Calculated properties

Compound	Space group	System	Theory	Remark	Result	measured
Li₂BaSe₂	I4/mmm	-	MACE-MPA-0 (machine-learned potential)	-	E_f -1.56 eV atom⁻¹	-
Sm₂ZnAl	Cmmm	-	DFT-HSE06	-	density of states within about 0.4 eV of the Fermi energy 0.936 states/eV per atom; spin polarization near EF 44.77 %; maximum spin magnetic moment on a single atom 5.521 μB	-
ZnHg₃S₂Te₂	R3m	-	DFT-PBEsol	-	G_VRH 16.44 GPa; Hill-averaged Young's modulus 44.54 GPa; C11 77.31 GPa; C12 39.28 GPa; C13 35.01 GPa; C33 86.15 GPa	-
InGa₂N₃	Imm2	at 7.5 GPa	DFT-PBEsol	-	average volume per atom 12.1 Å3/atom	-
Mg₂GeO₄	Cmc2₁	at 5 GPa	DFT-r2SCAN	-	total (electronic + ionic) dielectric constant 16.1	-
YAuSe2	R-3m	-	DD-r2SCANH	-	calculated lowest direct band-gap energy E_dir 3.501 eV	-
Cu₂HgCl₃I	P1	-	DFT-r2SCAN	-	calculated band-gap energy 0.53 eV	-
Cd₆HgSe₃Te₄	R3m	-	HSEsol	-	average volume per atom 31.3 Å3/atom	-
Rb3SbF6	R3	-	optB86b-vdW	-	average volume per atom 20.6 Å3/atom	-
Ru₂IrNi₂Al₅	P4mm	-3% uniaxial strain along [100]	PET-OMat-S (machine-learned potential)	-	average volume per atom 12.9 Å3/atom	-
MgBr₂	P6₃mc	-	rev-vdW-DF2	without LO-TO splitting	highest-frequency Γ mode without LO–TO splitting 332 cm-1	-
Ge₂Si₃C₂	R3m	at 2 GPa	DFT-r2SCAN	-	average volume per atom 14.7 Å3/atom	-
K₂ZnSiS₄	I-4	-	DFT-PBEsol	-	conduction-band effective mass 0.34 mₑ	-
NaSbS₂	C2/c	-	DFT-PBEsol	-	lowest optical-branch frequency at the BZ center (negative for an imaginary mode) 61.32 cm-1; average lattice thermal conductivity at 300 K 1.853 W m⁻¹ K⁻¹; directionally averaged lattice thermal conductivity at 300 K without isotope scattering 1.859 W m⁻¹ K⁻¹	-
trigonal Se	-	-1% biaxial strain in the (0001) plane	rev-vdW-DF2	-	strain energy 1.046 meV/atom; mean biaxial stress (tension positive) -0.279 GPa	-
BaSiO3	R-3m	-1.2% biaxial strain in the (11-20) plane	PET-OMat-S (machine-learned potential)	-	strain energy 3.596 meV/atom; mean biaxial stress (tension positive) -3.988 GPa	-
LaPd₄Zn	Cmmm	-4.5% biaxial strain in the (100) plane	DFT-HSE06	-	density of states within about 0.2 eV of the Fermi energy 0.247 states/eV per atom; strain energy 49.40 meV/atom; mean biaxial stress (tension positive) -9.852 GPa	-
Ga₄GeP₂Se	I-42m	-	SevenNet-0 (machine-learned potential)	-	average volume per atom 22.4 Å3/atom	-
Mo₃Ru₂Cu	P4/mmm	-	DFT-PBEsol	-	electrical resistivity at 300 K 17.9 μΩ·cm	-
Si₂TeS₃	Cm	-	r2SCAN+D3(BJ)	-	average distance between S and its 2 nearest neighbours 2.140 Å; average distance between Te and its 2 nearest neighbours 2.489 Å	-
Na₂SrPbI₆	R3	-	DFT-PBEsol	-	mh* (harmonic average over directions) 1.619 mₑ; G_VRH 5.02 GPa; Hill-averaged Young's modulus 13.61 GPa; C11 21.12 GPa; C12 12.31 GPa	-
Be2SSe	P-4m2	+2% biaxial strain in the (100) plane	PBEsol0	-	calculated band-gap energy 3.91 eV	-
Ba₄P₂ClBr	P2/m	-	WC	-	calculated lowest direct band-gap energy E_dir 1.163 eV	-
BiGaO3	R3c	-	DFT-r2SCAN	doubtful	c-axis component of the lattice thermal conductivity tensor at 300 K 4.681 W m⁻¹ K⁻¹	-
LuNiSiN	P4/nmm	-	DFT-r2SCAN	-	E_f -1.22 eV atom⁻¹	-
CsBa₂O₆At	R-3	on the lattice of RbBa2O6At	DFT-r2SCAN	-	mean distance to the closest neighbouring atom 2.186 Å; average of the 6 shortest interatomic distances from the Cs site 2.778 Å	-
ZnTe	P6₃mc	at 1 GPa	DFT (LDA)	-	average volume per atom 26.2 Å3/atom	ZnTe (F-43m) at ambient pressure: volume = 28.08 Å³/atom (diffraction)
HfGeO4	I41/amd	-	DFT-PBEsol	-	long-wavelength index of refraction (isotropic average) 2.086; extraordinary minus ordinary refractive index 0.125	-
Ta₂VC₃	P-3m1	-	PBEsol+DMFT	-	highest long-lived on-site d-electron moment in the paramagnetic (PM) phase 0.207 μB; largest instantaneous d-shell magnetic moment 1.773 μB; quasiparticle mass renormalization 1.142	-
BaSr₅SSe₃Te₂	Cm	-2.4% uniaxial strain along [100]	DFT-HSE06	-	average volume per atom 32.8 Å3/atom	-
AgIn2PS2	I-4m2	-	MACE-MPA-0 (machine-learned potential)	-	G_VRH 16.55 GPa; Hill-averaged Young's modulus 45.13 GPa; C11 88.23 GPa; C12 30.36 GPa; C13 48.28 GPa; C33 65.85 GPa	-
Ba₃Sc₄O₉	R-3	-	GW (G0W0@r2SCAN)	-	calculated lowest direct band-gap energy E_dir 5.382 eV	-